* trigonal GaAl5PAs5 in P3m1: PET-OMAD-S (machine-learned potential) isotropic shear modulus μ (Hill approximation) 35.79 GPa, isotropic Young's modulus in the Voigt–Reuss–Hill (VRH) scheme 91.74 GPa, C11 122.1 GPa, C12 51.99 GPa, C13 34.47 GPa, C33 144.2 GPa
* ZnTe in F-43m, -1.5% biaxial strain in the (001) plane, other dimensions held: DFT-HSE06 calculated energy gap 2.39 eV [expt.: unstrained ZnTe (cubic, F-43m): band gap = 2.25 eV (300 K)]
* pyrite-type RuS2, 9 GPa: PBE0 calculated smallest direct gap 2.933 eV [expt.: RuS2 (Pa-3) at ambient pressure: smallest direct gap = 1.85 eV]
* rhombohedral MgCaSe2 in R3m: DFT-PBEsol electron band mass 0.23 m0
* tetragonal Ni3Sn in I4/mmm, ε_biax = -3% in the (110) plane: WC density of states N(E) averaged over approximately EF ± 0.2 eV 0.656 states/eV per atom, Fermi-surface average of vF 4.076 10⁵ m/s, strain energy 17.28 meV per atom, average in-plane stress (tensile positive) -7.103 GPa
* rhombohedral ordered In0.75Ga0.25Se in R3m, -0.8% [11-20] uniaxial strain: MACE-MPA-0+D3(BJ) (machine-learned potential) average volume per atom 28.7 Å3/atom
* Sc3IrPt2 in C2/m: DFT-HSE06 (remark: doubtful: the cells may differ in a second way, such as a distortion that only some of them made, so their differences needn't come from the stated change) density of states N(E) averaged over approximately EF ± 0.4 eV 0.435 states/eV per atom
* monoclinic BiSbSTeSe in Cm: GAM (remark: doubtful: it includes the strain energy of another functional's geometry) mixing energy relative to BiSbSTe2 and BiSbSSe2 in the Cm structure -15.20 meV per atom
* hexagonal Ru7Al in P-6m2: DFT-PBEsol density of states N(E) averaged over approximately EF ± 0.2 eV 0.774 states/eV per atom
* tetragonal La4Rh4PbSi3 in I4mm: DFT (LDA) (remark: doubtful: it includes the strain energy of another functional's geometry) E_form -0.80 eV atom⁻¹
* orthorhombic Sc2Zn2Sn in Cmmm: DFT-HSE06 density of states N(E) averaged over approximately EF ± 0.2 eV 0.639 states/eV per atom, isotropic shear modulus μ (Hill approximation) 44.97 GPa, isotropic Young's modulus in the Voigt–Reuss–Hill (VRH) scheme 113.3 GPa, VRH Poisson's ratio 0.260, longitudinal wave speed cL in a polycrystal 4.889 km s⁻¹, vt (polycrystal) 2.784 km s⁻¹
* TaNbCo6 in Fm-3m, +1% biaxial strain in the (110) plane: vdW-DF-cx density of states N(E) averaged over approximately EF ± 0.2 eV 0.999 states/eV per atom, strain energy 3.588 meV per atom, average in-plane stress (tensile positive) 5.187 GPa
* rhombohedral Sr2PtAl in R3m: WC (remark: without LO-TO splitting) highest-frequency Γ mode without LO–TO splitting 309 1/cm
* orthorhombic ordered K0.5Na0.5CaClBr2 in Amm2: DFT-r2SCAN average volume per atom 29.3 Å3/atom
* tetragonal ordered In0.4Ga0.2Al0.4P in I-4m2: DFT-PBEsol calculated energy gap 1.40 eV
* hexagonal K3P in P63/mmc: BLYP E_form -0.42 eV atom⁻¹
* alpha-GeSe in Pnma, +1% axial strain along [010] at fixed cross-section: rVV10 (remark: without LO-TO splitting) highest-frequency Γ mode without LO–TO splitting 209 1/cm [expt.: unstrained GeSe (gamma, hexagonal layered, P63mc): highest zone-centre phonon = 269 cm⁻¹ (Raman spectroscopy)]
* Al2Ga2TeSSe4 in Pm: rVV10 (remark: doubtful: the gap is so narrow that the bands may be inverted) electron band mass 0.11 m0
* monoclinic HfTa2Nb2 in C2/m: mBEEF calculated energy gap 0.00 eV
* trigonal ordered Hf0.25Zr0.25Ti0.5S2 in P3m1, -3% [11-20] uniaxial strain: r²SCAN+D3(BJ) calculated smallest direct gap 0.524 eV
* tetragonal CuInSe2 in P-4m2: DFT-PBEsol average volume per atom 24.1 Å3/atom [expt.: CuInSe2 (I-42d): volume = 24.29 Å³/atom (diffraction)]
* cubic MgTiCu2 in Fm-3m: DFT-PBEsol average volume per atom 14.2 Å3/atom
* cubic Ni3PdGa8 in Pm-3m: DFT-r2SCAN theoretical density 7.534 g cm⁻³, average nearest-neighbor distance ⟨dNN⟩ 2.453 Å, unit-cell edge length a 5.700 Å, Ga-site bond length averaged over the 10 nearest neighbours 2.698 Å
* BaCuGe2 in R-3m, on the lattice of BaPdGe2: AM05 (remark: doubtful: the average over energy may be far from the value at the Fermi level itself, and can even change the other way) density of states N(E) averaged over approximately EF ± 0.2 eV 0.487 states/eV per atom
* tetragonal HfTiCu in I4mm: DFT-PBEsol electrical resistivity at 300 K 28.8 uOhm cm
* monoclinic ordered Mg0.5Hg0.5SnTe2 in P2/m: DFT-r2SCAN lowest zone-center optical phonon frequency (negative if imaginary) 25.97 1/cm
* ThCr2Si2-type SrCo2Si2 in I4/mmm, +1% biaxial strain parallel to (001), zero out-of-plane strain: DFT-HSE06 lowest zone-center optical phonon frequency (negative if imaginary) 148.9 1/cm
* K2TeBr3Cl3 in Cm, on the lattice of Rb2TeBr3Cl3: DFT-HSE06 calculated smallest direct gap 3.398 eV
* SnB2ZrS3O3 in P1: r²SCAN+rVV10 calculated energy gap 2.30 eV
* NbPd in P4/nmm: DFT-HSE06 density of states N(E) averaged over approximately EF ± 0.2 eV 0.583 states/eV per atom, Fermi-surface average of vF 4.448 10⁵ m/s, isotropic shear modulus μ (Hill approximation) 38.45 GPa, isotropic Young's modulus in the Voigt–Reuss–Hill (VRH) scheme 108.5 GPa, C11 236.5 GPa, C12 234.0 GPa
* cubic Ru4Zn3NiP4 in P-43m: HSEsol calculated energy gap 0.00 eV
* cubic ScNi3Al4 in Im-3m: DFT-PBEsol calculated energy gap 0.00 eV